Crystal	Symmetry	Case	Theory	Remark	Result	lab value
AuPd₄In	No. 156	lattice fixed to that of AuAg₄In	r²SCAN	-	room-temperature resistivity 33.8 μΩ·cm	-
Ga3AlN3As	Pm	on the lattice of In3AlN3As	GGA-PBEsol	without LO-TO splitting	highest Γ-point phonon frequency 621 cm^-1	-
CaYAgIn	No. 216	-	r²SCAN	-	mean atomic volume 25.8 Å^3/atom	-
Y₃Zn₂CdIn₆	No. 12	-	DFT-LDA	-	density of states N(E) averaged over approximately E_F ± 0.4 eV 0.381 states/eV per atom	-
Ag₃AuTe₂	No. 155	-	DFT-LDA	-	calculated minimum direct band gap 0.975 eV	Ag3AuTe2 (cubic petzite, I4132): band gap 0.58 eV (powder, 300 K, UV-Vis-NIR diffuse reflectance)
AsF₃ (arsenic(III) fluoride)	No. 40	-	HSE06+D3	without LO-TO splitting	highest Γ-point phonon frequency 704 cm^-1	-
Ca₂SnSe₃	No. 71	-	DFT-LDA	-	mean atomic volume 25.1 Å^3/atom	-
CuGaAl	No. 129	-	HSE	-	calculated E_gap 0.00 eV	-
Bi2Te2Se	Immm	-	DFT-LDA	without LO-TO splitting	highest Γ-point phonon frequency 136 cm^-1	Bi2Te2Se (ordered tetradymite, quintuple layers Te-Bi-Se-Bi-Te, R-3m): highest zone-centre phonon 154.6 cm⁻¹ (single crystal, 10 K, Raman scattering)
V₄MoC₄	No. 87	-	HSE	-	minimum optical phonon frequency ω_min at the Γ point (imaginary modes negative) 123.5 cm^-1	-
Ti₂Pt₂SnSi	No. 115	-	GGA-PBEsol	doubtful	⟨ε_∞⟩ 19.28; orientationally averaged refractive index in the long-wavelength limit 4.391	-
CsKAuP	No. 40	-	HSE	-	electron effective mass m* 0.58 m_0	-
AlGeTe₃	No. 162	-	r²SCAN+rVV10	doubtful	electron effective mass m* 0.40 m_0	-
Mo4InGeC2	P-6m2	-	optPBE-vdW	-	density of states N(E) averaged over approximately E_F ± 0.2 eV 0.556 states/eV per atom	-
MgZn₂F₆	No. 162	at p = 8 GPa	r²SCAN	doubtful: two programs disagree under PBEsol	birefringence Δn (n_e − n_o) -0.041	-
AcScSO₆	No. 149	-	SevenNet-0+D3(BJ) (machine-learned potential)	-	elastic stiffness constant C44 49.19 GPa; Poisson's ratio from the Hill-averaged bulk and shear moduli 0.339; longitudinal wave speed c_L in a polycrystal 5.570 km/s; polycrystalline transverse sound velocity 2.746 km/s; Debye temperature from elastic constants 391.6 K	-
SrCaSnO4	Pmc21	-	r²SCAN	-	⟨ε_∞⟩ 3.675; orientationally averaged refractive index in the long-wavelength limit 1.917	-
Zr2PdAl3	R-3m	-	PET-OMat-S (machine-learned potential)	-	bulk modulus B 120 GPa	-
ZrSi (zirconium monosilicide)	No. 225	-	GGA-PBEsol	-	mean atomic volume 19.0 Å^3/atom	ZrSi (Cmcm): volume 17.49 Å³/atom (diffraction)
GaAlP₂	No. 156	ε_[112̄0] = +3%, uniaxial	PBEsol on HSE06 bands + spin-orbit coupling	-	directionally averaged electron mobility at 300 K 233.6 cm² V⁻¹ s⁻¹; μ_n (∥ stress, 300 K) 488.9 cm² V⁻¹ s⁻¹; average electron mobility perpendicular to the stress at 300 K 106.0 cm² V⁻¹ s⁻¹; hole mobility μ_h at 300 K (averaged over directions) 285.8 cm² V⁻¹ s⁻¹; mean hole mobility transverse to the applied stress at 300 K 354.3 cm² V⁻¹ s⁻¹	-
Mg₄PbSiO₈	No. 156	-	PET-OMAD-S+D3(BJ) (machine-learned potential)	doubtful: the cell is unstable against strain in DFT	elastic stiffness constant C44 44.79 GPa; Poisson's ratio from the Hill-averaged bulk and shear moduli 0.325; longitudinal wave speed c_L in a polycrystal 5.886 km/s; polycrystalline transverse sound velocity 2.996 km/s; Debye temperature from elastic constants 445.9 K	-
BaSrPd₂Ge₆	No. 38	-	r²SCAN	-	bulk modulus B 77 GPa	-
In₂SnPb	No. 119	ε_[010] = -1%, uniaxial	r²SCAN+rVV10	-	density of states N(E) averaged over approximately E_F ± 0.2 eV 0.514 states/eV per atom; E_strain 0.222 meV atom⁻¹; uniaxial stress (+ tensile, − compressive) -0.257 GPa	-
ZrTiV₂S₈	No. 12	-	OFR2	-	net magnetic moment μ 0.17 Bohr magnetons per atom	-
YPd2Al	P63/mmc	at 9 GPa	CHGNet 0.3.0 (machine-learned potential)	-	mean atomic volume 17.6 Å^3/atom	-
KBa₂O₆At	No. 148	-	PET-MAD-S 1.6 (machine-learned potential)	-	minimum optical phonon frequency ω_min at the Γ point (imaginary modes negative) 47.31 cm^-1	-
BeZn4SSe4	R3m	-	PET-OMat-S (machine-learned potential)	-	Hill shear modulus 31.38 GPa; VRH Young's modulus 80.37 GPa; elastic stiffness constant C11 107.4 GPa; elastic stiffness constant C12 39.27 GPa; elastic stiffness constant C13 33.58 GPa; elastic stiffness constant C33 122.3 GPa	-
Mn₉Co₂Pt	No. 164	-	HISS	-	calculated E_gap 0.00 eV	-
AgGaGe5	P4/mmm	-	LAK	-	mean atomic volume 20.6 Å^3/atom	-
InAl₅As₃Sb₃	No. 156	-	r²SCAN	-	mean atomic volume 27.0 Å^3/atom	-
BeCdPb₂P₄	No. 82	-	GGA-PBEsol	-	bulk modulus B 63 GPa	-
Ba₆MgZnSe₈	No. 155	-	r²SCAN+rVV10	-	hole conductivity effective mass (directional harmonic mean) 0.612 m_0	-